Q: What does r2SCAN+rVV10 give for hexagonal CdSnS2 (P-6m2)?
A: The a is 4.092 Å, the cell length c is 17.03 Å, the ρ_calc is 3.971 g/cm^3 and the average nearest-neighbor distance is 2.540 Å.

Q: What does PBE+D3(BJ) give for In2Ga2SSe3 (P3m1) (-1% biaxial strain in the (0001) plane)?
A: The a is 3.803 Å, the ρ_calc is 5.171 g/cm^3, the average nearest-neighbor distance is 2.530 Å, the smallest first-neighbour distance of selenium is 2.488 Å and the distance from selenium to the furthest atom in its first coordination sphere is 2.611 Å.

Q: What does DFT (PBE) give for rhombohedral Hg (R-3m) (remark: doubtful)?
A: The a is 4.921 Å, the cell length c is 4.225 Å and the average nearest-neighbor distance is 3.171 Å.

Q: What does DFT (PBE) give for KNaCo4Se4 (C2/m) (+1.5% biaxial strain in the (001) plane)?
A: The a is 13.63 Å, the unit cell dimension b is 3.922 Å, the cell length c is 7.668 Å, the ρ_calc is 5.197 g/cm^3, the average nearest-neighbor distance is 2.541 Å and the smallest first-neighbour distance of cobalt is 2.338 Å.

Q: What does DFT (PBEsol) give for rhombohedral Al3NO3 (R-3m) (-1% strain applied along the [0001] axis)?
A: The a is 5.639 Å, the cell length c is 13.86 Å, the ρ_calc is 3.731 g/cm^3, the average nearest-neighbor distance is 1.849 Å, the smallest first-neighbour distance of aluminum is 1.808 Å and the distance from aluminum to the furthest atom in its first coordination sphere is 1.967 Å.
As measured, unstrained Al3NO3 (cubic, Fd-3m) has a density of 3.78 g/cm³ (calculated from lattice parameter).

Q: What does DFT (r2SCAN) give for Cs2NaYCl6 (Fm-3m) (at 1.5 GPa)?
A: The a is 10.52 Å, the ρ_calc is 3.365 g/cm^3, the average nearest-neighbor distance is 2.832 Å, the smallest first-neighbour distance of yttrium is 2.603 Å, the distance from yttrium to the furthest atom in its first coordination sphere is 2.603 Å and the relative change in volume ΔV/V_0 is -5.541 %.
In the lab, Cs2NaYCl6 (elpasolite (cubic K2NaAlF6 type), Fm-3m) at ambient pressure shows a = 10.732 Å (powder X-ray diffraction).

Task: estimate the DFT (PBEsol) result for trigonal SrZn2Sb2 (P-3m1) (under 6 GPa).
Answer: a 4.341 Å, cell length c 7.297 Å, ρ_calc 6.439 g/cm^3, average nearest-neighbor distance 2.723 Å, smallest first-neighbour distance of zinc 2.612 Å and distance from zinc to the furthest atom in its first coordination sphere 2.693 Å
Experiment gives SrZn2Sb2 (P-3m1) at ambient pressure a = 4.503, c = 7.721 Å (polycrystal).

Task: estimate the DFT (PBE) result for rhombohedral AlV3O6 (R3) (-1.2% strain applied along the [0001] axis).
Answer: a 4.989 Å, cell length c 13.64 Å, ρ_calc 4.671 g/cm^3, average nearest-neighbor distance 1.937 Å, smallest first-neighbour distance of aluminum 1.871 Å and distance from aluminum to the furthest atom in its first coordination sphere 1.999 Å

Task: estimate the DFT (PBEsol) result for rhombohedral ordered In0.5Ga0.5P0.5As0.5 (R3m) (ε_biax = +0.5% in the (0001) plane).
Answer: a 4.090 Å, cell length c 20.07 Å, ρ_calc 4.977 g/cm^3, average nearest-neighbor distance 2.472 Å, smallest first-neighbour distance of indium 2.544 Å and distance from indium to the furthest atom in its first coordination sphere 2.569 Å

Q: What does DFT (PBE) give for tetragonal BaFe2As2 (I4/mmm) (-2.25% biaxial strain in the (110) plane) (remark: doubtful)?
A: The a is 3.955 Å, the cell length c is 12.34 Å, the ρ_calc is 6.868 g/cm^3, the average nearest-neighbor distance is 2.515 Å, the smallest first-neighbour distance of arsenic is 2.310 Å and the distance from arsenic to the furthest atom in its first coordination sphere is 2.310 Å.
As measured, unstrained BaFe2As2 (tetragonal ThCr2Si2-type, I4/mmm) has a = 3.957, c = 12.969 Å (175 K, neutron powder diffraction).

Task: estimate the rev-vdW-DF2 result for monoclinic GaB2N2P (Cm) (under 10 GPa).
Answer: a 13.54 Å, unit cell dimension b 2.901 Å, cell length c 7.344 Å, ρ_calc 3.771 g/cm^3, average nearest-neighbor distance 1.538 Å and smallest first-neighbour distance of gallium 1.818 Å

Task: estimate the DFT (PBE) result for orthorhombic Na2PtO3 (Fddd) (ε_biax = -2% in the (001) plane).
Answer: a 6.337 Å, unit cell dimension b 8.889 Å, cell length c 19.27 Å, ρ_calc 7.077 g/cm^3, average nearest-neighbor distance 2.142 Å and smallest first-neighbour distance of oxygen 2.066 Å
Experimentally, Na2PtO3 (Fddd) has a = 6.282, b = 9.062, c = 18.838 Å (diffraction, on the paper's own axes).

Task: estimate the DFT (PBEsol) result for monoclinic ordered Sc0.5Al0.5N (C2/m).
Answer: a 10.03 Å, unit cell dimension b 3.024 Å, cell length c 5.265 Å, ρ_calc 4.212 g/cm^3, average nearest-neighbor distance 2.094 Å and angle between the a and c axes of the conventional cell 99.47 degrees

Task: estimate the DFT (PBEsol) result for monoclinic Nb6C5 (ε_biax = +3% in the (010) plane).
Answer: a 5.612 Å, unit cell dimension b 9.256 Å, cell length c 5.598 Å, ρ_calc 7.487 g/cm^3, average nearest-neighbor distance 2.141 Å and smallest first-neighbour distance of niobium 2.125 Å
As measured, Nb6C5 (C2/m) has a = 5.447, b = 9.435, c = 5.447 Å (diffraction, on the paper's own axes).

Task: estimate the DFT (LDA) result for CrTi2HfN4 (P2/m) (+0.8% biaxial strain in the (001) plane).
Answer: a 5.151 Å, unit cell dimension b 3.041 Å, cell length c 5.159 Å, ρ_calc 8.359 g/cm^3, average nearest-neighbor distance 2.094 Å and smallest first-neighbour distance of chromium 2.106 Å

Task: estimate the DFT (PBE) result for Fe5CoSe6 (P-3m1).
Answer: a 3.810 Å, cell length c 15.18 Å, ρ_calc 7.068 g/cm^3 and average nearest-neighbor distance 2.493 Å

Task: estimate the DFT (PBEsol) result for monoclinic ordered Ga0.5Al1.5O3 (Pm) (ε_biax = +1.6% in the (001) plane).
Answer: a 5.379 Å, unit cell dimension b 3.105 Å, cell length c 6.059 Å, ρ_calc 4.237 g/cm^3, average nearest-neighbor distance 1.893 Å and smallest first-neighbour distance of oxygen 1.755 Å

Q: What does DFT (PBE) give for orthorhombic Sc2Mn4Al3C3 (Cmcm)?
A: The a is 9.005 Å, the unit cell dimension b is 5.148 Å and the cell length c is 12.52 Å.

Task: estimate the DFT (PBEsol) result for monoclinic In2AlSb3 (Cm).
Answer: a 14.99 Å, unit cell dimension b 4.530 Å, cell length c 12.78 Å, ρ_calc 5.260 g/cm^3 and average nearest-neighbor distance 2.720 Å

Task: estimate the DFT (PBE) result for orthorhombic YNi4GeSi (Pnma).
Answer: a 11.26 Å, unit cell dimension b 3.973 Å and cell length c 8.608 Å

Task: estimate the DFT (PBE) result for cubic BaCaLuAsO6 (F-43m).
Answer: a 8.073 Å, ρ_calc 6.606 g/cm^3 and average nearest-neighbor distance 2.098 Å

Task: estimate the r2SCAN+D3(BJ) result for trigonal Bi5SbSe4Te5 (P3m1).
Answer: a 4.266 Å, cell length c 30.27 Å, ρ_calc 7.383 g/cm^3 and average nearest-neighbor distance 2.991 Å

Q: What does DFT (PBE) give for LaNi2B (P6222)?
A: The a is 5.477 Å and the cell length c is 6.735 Å.

Q: What does DFT (PBE) give for monoclinic GeSiCSn (Cm) (ε_biax = +1.5% in the (001) plane)?
A: The a is 13.72 Å, the unit cell dimension b is 3.860 Å, the cell length c is 6.494 Å, the ρ_calc is 5.019 g/cm^3, the average nearest-neighbor distance is 2.135 Å and the smallest first-neighbour distance of silicon is 1.920 Å.